Simulation summary

- HfAuAg (I4mm): LDA volume 17.4 Å3/atom
- CdTe (R3m): r2SCAN volume 35.3 Å3/atom; vs experiment: CdTe (F-43m): volume 34.01 Å³/atom (diffraction)
- BiScMg (P4/nmm): PBEsol volume 24.9 Å3/atom
- Zr₄Se₃S (C2): SCAN+rVV10 volume 19.4 Å3/atom
- V4AuAlC2 (P-6m2): PBEsol volume 11.9 Å3/atom
- CaSnBr4 (C2/m): rev-vdW-DF2 volume 33.2 Å3/atom
- W₂Te (C2/m): PET-OMat-S (machine-learned potential) volume 19.9 Å3/atom
- wurtzite-derived Mg₂PN₃, uniaxial strain ε = +1.2% along [010]: HSE06 volume 10.7 Å3/atom; vs experiment: unstrained Mg2PN3 (Cmc21): volume 10.87 Å³/atom (diffraction)
- InAs (P-6m2): rev-vdW-DF2 volume 23.3 Å3/atom; vs experiment: InAs (F-43m): volume 27.79 Å³/atom (diffraction)
- RuLaBa₂O₆ (R-3), uniaxial strain ε = +1.6% along [1-100]: HSE06 volume 15.6 Å3/atom; vs experiment: unstrained RuLaBa2O6 (P-1): volume 15.59 Å³/atom (diffraction)
- Y₃P₂Bi (P-3m1): r2SCAN volume 25.5 Å3/atom
- LiBC₄N₄ (P-43m): HSE06 volume 16.7 Å3/atom
- AlB2-type TaB2 (P6/mmm): PBEsol volume 9.1 Å3/atom; vs experiment: volume 8.93 Å³/atom (diffraction)
- AgCsSe (Cmcm): HSE06 volume 41.4 Å3/atom
- GaAlHgNi₃ (Pmmm), biaxial ε_∥ = -1%, (001) plane: MACE-MPA-0 (machine-learned potential) volume 13.4 Å3/atom
- Pb₄PBiS (I4mm), at a pressure of 1 GPa: PBEsol volume 29.1 Å3/atom
- V₂Co₂O₇ (C2/c): PET-OMat-S (machine-learned potential) volume 13.9 Å3/atom; vs experiment: V2Co2O7 (P21/c): volume 11.71 Å³/atom (diffraction)
- NiCoCeAs₂ (P4/nmm): MACE-MPA-0 (machine-learned potential) volume 16.3 Å3/atom
- Zr₂Hf₂Se₇Te (Pm), uniaxial strain ε = +1.5% along [100]: HSE06+D3 volume 26.7 Å3/atom
- HfSnO₄ (Cc): SCAN volume 28.9 Å3/atom
- Si7C (Pm), at 10 GPa: Tersoff (force field) volume 15.8 Å3/atom
- Mg₆S₅Te (C2): PET-OMat-S+D3(BJ) (machine-learned potential) volume 23.7 Å3/atom
- Al₆AgCu₂Co₆ (Fmmm): PBEsol volume 12.3 Å3/atom
- Ge₅C₇ (Cm), biaxial ε_∥ = -1.2%, (001) plane: PBEsol volume 11.0 Å3/atom